First-principles data

When NaNbO3 [R3m, No. 160] is calculated with r2SCAN, the volume per atom is 12.5 Å³/atom. When NaNbO3 (Pbcm) is measured, the volume is 11.92 Å³/atom (diffraction).

When LiBaSeH [P4/nmm, No. 129] is calculated with r2SCAN, the volume per atom is 23.4 Å³/atom.

When Ca3N2 [C2/m, No. 12] is calculated with HSE06, the formation energy is -0.70 eV atom⁻¹. In the lab, Ca3N2 (Ia-3) shows a formation enthalpy of -103.2 kcal/mol.

When La2TiTe [R-3m, No. 166] (at the lattice parameters of La2IrTe) is calculated with PBEsol (remark: without LO-TO splitting), the maximum zone-center phonon frequency (no LO-TO splitting) is 162 cm-1.

When Sc2Zn3Al [Cm, No. 8] is calculated with PBEsol, the minimum optical phonon frequency ω_min at the Γ point (imaginary modes negative) is 47.38 cm-1, the λ is 0.566 and the mean free path le of conduction electrons at 300 K is 3.950 nm.

When Cr6PdPtN2 [Fm-3m] (+4.5% shear strain between [001] and [110]) is calculated with r2SCAN, the electron spin polarization in an energy window around EF is 33.57 % and the shear stress σs is 3.288 GPa.

When HgMgSe2 [Pmc21, No. 26] (biaxially strained by +1.2% in the (001) plane) is calculated with LDA, the computed electronic band gap is 0.57 eV.

We ran SevenNet-l3i5 (machine-learned potential) on TaZrTi2N4 [Pmm2, No. 25] (remark: without LO-TO splitting) and found that its maximum zone-center phonon frequency (no LO-TO splitting) is 710 cm-1.

We ran PBEsol on EuSn2 [P-3m1] and found that its computed electronic band gap is 0.00 eV.

We ran WC on MgZnGe2O6 [R3, No. 146] (remark: doubtful: it includes the strain energy of another functional's geometry) and found that its mixing enthalpy with respect to R-3 MgGeO3 and R-3 ZnGeO3 is -3.080 meV per atom.

When BaTiAs2 [P63/mmc, No. 194] (biaxially strained by +3.6% in the (0001) plane) is calculated with MS2 (remark: doubtful), the density of electronic states g(E) within roughly 0.2 eV on either side of the Fermi level is 0.270 states/eV per atom.

When V3Mo5 [P4/mmm, No. 123] (biaxially strained by -0.5% in the (001) plane) is calculated with HSE06, the density of electronic states g(E) within roughly 0.2 eV on either side of the Fermi level is 0.453 states/eV per atom, the E(ε) − E(0) is 1.093 meV per atom and the average in-plane stress (σxx + σyy)/2 (tensile > 0) is -2.709 GPa.

When TiMoSi [P4/nmm] is calculated with HISS, the density of electronic states g(E) within roughly 0.2 eV on either side of the Fermi level is 0.462 states/eV per atom.

We ran PET-MAD-S 1.6 (machine-learned potential) on MgZn2O3 [Pmn21, No. 31] and found that its mean phonon thermal conductivity κph at a temperature of 300 K is 28.25 W/m·K and its mean phonon thermal conductivity κph at 300 K, excluding phonon-isotope scattering is 30.35 W/m·K.

When ZrIrP [F-43m, No. 216] is calculated with PBEsol, the compression modulus is 184 GPa.

When In2PbBr2I2 [C2/m, No. 12] (biaxially strained by +0.8% in the (100) plane) is calculated with r2SCAN, the computed minimum direct band gap is 1.955 eV.

We ran N12 on VFeCoGa [F-43m, No. 216] and found that its computed electronic band gap is 0.00 eV.

When Ca5Se4Te [I4/m, No. 87] is calculated with WC, the computed minimum direct band gap is 2.284 eV.

When VRhZn [P4/nmm, No. 129] (biaxially strained by -1% in the (001) plane) is calculated with r2SCAN, the a-axis lattice constant is 2.943 angstrom, the unit-cell edge length c is 9.211 angstrom, the density ρ is 9.124 g/cm^3, the mean distance to the closest neighbouring atom is 2.561 angstrom, the minimum first-shell coordination distance d_min of Zn is 2.603 angstrom and the maximum first-shell Zn–neighbour separation r_max is 3.165 angstrom.

When pyrite-type MgSe2 [Pa-3, No. 205] is calculated with r2SCAN (remark: without LO-TO splitting), the maximum zone-center phonon frequency (no LO-TO splitting) is 273 cm-1.

We ran HSE06 on YCuAu4 [R3m, No. 160] (remark: doubtful: it includes the strain energy of another functional's geometry) and found that its formation energy is -0.48 eV atom⁻¹.

When RbH2I [Pmmn, No. 59] is calculated with r2SCAN+D3(BJ) (remark: doubtful: it includes the strain energy of another functional's geometry), the formation energy is -0.94 eV atom⁻¹.

We ran PBEsol on Ir2B [P63/mmc, No. 194] and found that its out-of-plane (c-axis) ρλ product is 8.044 10⁻¹⁶ Ω m².

When Ga3AlSbP3 [Pm, No. 6] is calculated with r2SCAN, the hole effective mass mh* harmonically averaged over directions is 0.216 m0.

When Mg2CdO3 [P-3m1, No. 164] (biaxially strained by -1.6% in the (10-10) plane) is calculated with r2SCAN, the E(ε) − E(0) is 6.083 meV per atom and the average in-plane stress (σxx + σyy)/2 (tensile > 0) is -5.647 GPa.

We ran SOGGA on TaWTi2C4 [P3m1, No. 156] and found that its formation energy is -0.21 eV atom⁻¹.

We ran PBEsol on NbCoSi2 [P4/nmm, No. 129] and found that its stiffness matrix element C33 is 278.0 GPa, its stiffness matrix element C44 is 150.3 GPa, its polycrystalline Poisson's ratio ν (Hill average) is 0.230, its longitudinal sound velocity vl (polycrystalline) is 7.455 km/s, its polycrystalline transverse sound velocity is 4.417 km/s and its Debye characteristic temperature from elastic data is 612.8 K.

We ran r2SCAN on YAgSn2S4 [P2/m, No. 10] (+1% uniaxial deformation along [001]) and found that its volume per atom is 23.2 Å³/atom.

When MoRhPt2Al4 [P4mm, No. 99] is calculated with HSE06, the density of electronic states g(E) within roughly 0.2 eV on either side of the Fermi level is 0.500 states/eV per atom.

We ran vdW-DF-cx on chalcopyrite ZnSiAs2 (at p = 3 GPa) and found that its volume per atom is 21.3 Å³/atom.

We ran HSE06 on Zr2C [Fd-3m, No. 227] (at the lattice parameters of Ti2C) and found that its density of electronic states g(E) within roughly 0.4 eV on either side of the Fermi level is 0.400 states/eV per atom.

When Rh6AsP3 [Fmm2] is calculated with SCAN, the computed electronic band gap is 0.00 eV.